rocksalt titanium(IV) carbide (Fm-3m) by r²SCAN, at 300 K with vibrations → volume at 300 K with vibrations by r2SCAN 10.23 Å³ per atom [experiment: volume = 10.13 Å³/atom (diffraction)]
orthorhombic magnesium vanadium oxide (MgVO3) (Cmcm) by r²SCAN, at 300 K with vibrations → volume at 300 K with vibrations by r2SCAN 13.96 Å³ per atom [experiment: MgVO3 (Cmmm): volume = 13.88 Å³/atom (diffraction)]
scheelite hafnium germanate by r²SCAN, at 300 K with vibrations → volume at 300 K with vibrations by r2SCAN 10.42 Å³ per atom [experiment: volume = 10.34 Å³/atom (diffraction)]
hexagonal Ta-Mn-Fe compound Ta2MnFe3 (P63/mmc) by r²SCAN, at 300 K with vibrations → volume at 300 K with vibrations by r2SCAN 13.61 Å³ per atom
orthorhombic Ca-Pd-Bi compound CaPdBi (Pnma) by r²SCAN, at 300 K with vibrations → volume at 300 K with vibrations by r2SCAN 24.57 Å³ per atom
calcite-type gallium orthoborate by r²SCAN, at 300 K with vibrations → volume at 300 K with vibrations by r2SCAN 8.67 Å³ per atom [experiment: volume = 8.53 Å³/atom (100 K, diffraction)]